DFT results

## Fe$_3$Ni$_5$ (space group Amm2)
GGA-PBEsol results
density: 8.971 g/cm³
mean distance to the nearest neighbour: 2.443 Å
lattice constant a: 4.033 Å
lattice constant b: 4.923 Å
lattice constant c: 8.595 Å
mean distance from Ni to its 12 nearest neighbours: 2.470 Å

## Na$_6$GeSe (space group P$\bar{6}$m2), neutral Na monovacancy (VNa) (9-fold site), relative to the pure elements, supercell of 24 atoms
SevenNet-0 (machine-learned potential) results
formation energy: 0.81 eV

## ordered MoSe$_{0.5}$S$_{1.5}$ (space group Cm), two-dimensional structure, thickness 1 layer
PBE+D3(BJ) results
calculated smallest direct gap: 1.700 eV

## ordered MnSb$_{0.5}$As$_{0.5}$ (space group P$\bar{6}$m2)
PET-OMat-S (machine-learned potential) results
volume: 18.1 Å³/atom

## PtPdTe$_4$ (space group P2$_1$/c)
r2SCAN+rVV10 results
remark: doubtful: it includes the strain energy of another functional's geometry
formation energy: -0.29 eV/atom

## ordered Sn$_{0.25}$Si$_{0.75}$ (space group C2), neutral Sn self-interstitial (Sn$_\text{i}$), 32-atom host supercell, Si-rich regime
vdW-DF-C09 results
remark: doubtful: it includes the strain energy of another functional's geometry
formation energy: 1.23 eV

## o-HfO$_2$(100) surface (space group Pca2$_1$), film 13.2 angstroms in thickness
HSE06@PBE results
calculated band gap: 5.95 eV
measured: bulk HfO2 (phase not stated): band gap 5.5 eV

## ZrWO4 (space group Pc)
GGA-PBE results
mean distance from Zr to its 7 nearest neighbours: 2.168 Å
mean distance from W to its 7 nearest neighbours: 2.088 Å

## rutile TiO$_2$(110) surface (space group P4$_2$/mnm), film 6.4 angstroms in thickness
rVV10 results
ionization energy: 7.62 eV
measured: ionisation energy 8 eV ((110) face)

## ordered SnSi$_{0.5}$Ge$_{1.5}$N$_4$ (space group Pm)
optB86b-vdW results
remark: doubtful: it includes the strain energy of another functional's geometry
formation energy: -0.09 eV/atom

## Bi2Te3-type In$_2$Te$_3$ (space group R$\bar{3}$m), two-dimensional structure, 2-layer
PBE+D4 results
work function: 5.22 eV

## ordered AlP$_{0.2}$As$_{0.6}$Sb$_{0.2}$ (space group R3m)
PET-MAD-S 1.6+D3(BJ) (machine-learned potential) results
lowest optical phonon at the zone centre (negative if imaginary): 45.60 cm⁻¹

## SiGe$_2$N$_4$ (space group Imma)
GGA-PBEsol results
density: 5.759 g/cm³
mean distance to the nearest neighbour: 1.902 Å
lattice constant a: 5.705 Å
lattice constant b: 5.731 Å
lattice constant c: 8.092 Å
mean distance from Si to its 4 nearest neighbours: 1.908 Å

## CuCrSe$_2$(11$\bar{2}$0) surface (space group R3m), film 7.4 angstroms in thickness
r²SCAN results
remark: doubtful: it includes the strain energy of another functional's geometry
surface energy: 0.62 J/m2

## CdGeSn4S3Se3 (space group P2/m)
GGA-PBEsol results
mean distance from Cd to its 6 nearest neighbours: 2.798 Å
mean distance from Ge to its 6 nearest neighbours: 2.776 Å

## Li$_2$SiO$_3$(110) surface (space group Cmc2$_1$), film 9.2 angstroms in thickness
PBE+D3(BJ) results
remark: doubtful: it includes the strain energy of another functional's geometry
surface energy: 1.82 J/m2